C7H8BBrO3 (P-1): calculated and measured properties

Volume. Calculations give 10.34 Å³/atom with r²SCAN+rVV10. In the lab it is 11.04 Å³/atom (296 K, diffraction).